1. H2NiO2 (No. 164), at p = 0.5 GPa: LDA+U cell volume per atom 7.0 Å3/atom [measured: H2NiO2 (P-3m1) at ambient pressure: volume 7.80 Å³/atom (293 K, diffraction)]
2. Sn3SiO8 (No. 65): DFT-LDA cell volume per atom 10.9 Å3/atom
3. Sc2InN3 (Immm): PET-OMat-S (machine-learned potential) cell volume per atom 12.0 Å3/atom
4. Cu2MnGaSe4 (I-4), +0.8% biaxial strain in the (001) plane: DFT (PBE) cell volume per atom 22.7 Å3/atom
5. WAsBi (No. 31): PET-OMAD-S (machine-learned potential) cell volume per atom 21.6 Å3/atom
6. Cr2InSbO8 (No. 15): PBE+U cell volume per atom 10.8 Å3/atom
7. SnSi2O6 (C2), -0.75% biaxial strain in the (001) plane: rigid-ion Morse (force field) cell volume per atom 14.6 Å3/atom
8. Al3B5N8 (No. 25), at p = 2 GPa: vdW-DF-cx cell volume per atom 9.5 Å3/atom
9. Fe-Co-Ni compound FeCoNi (No. 10), uniaxial strain ε = -1.6% along [001]: DFT (PBE) cell volume per atom 11.1 Å3/atom
10. gallium aluminum arsenide (Ga2Al3As5) (No. 5): DFT (PBEsol) cell volume per atom 22.8 Å3/atom
11. copper cobalt indium sulfide (CuCo4InS8) (No. 216), at p = 4 GPa: PET-OMAD-S (machine-learned potential) cell volume per atom 15.2 Å3/atom
12. L10 PtCo (No. 123), AFM, alternating (100) planes: DFT (PBEsol) cell volume per atom 12.9 Å3/atom [measured: PtCo (P4/mmm): volume 13.34 Å³/atom (diffraction)]
13. Na-Ga compound Na9Ga4 (No. 63): r2SCAN meta-GGA cell volume per atom 25.8 Å3/atom
14. Co7Ge2Si2 (No. 156), biaxial ε∥ = -1%, (10-10) plane: DFT-LDA cell volume per atom 11.0 Å3/atom
15. Sc2Fe17C3 (R-3m), +2.4% uniaxial strain along [0001]: SevenNet-l3i5 (machine-learned potential) cell volume per atom 11.8 Å3/atom
16. Ta-Ru compound TaRu11 (No. 155): GFN1-xTB (tight binding) cell volume per atom 14.1 Å3/atom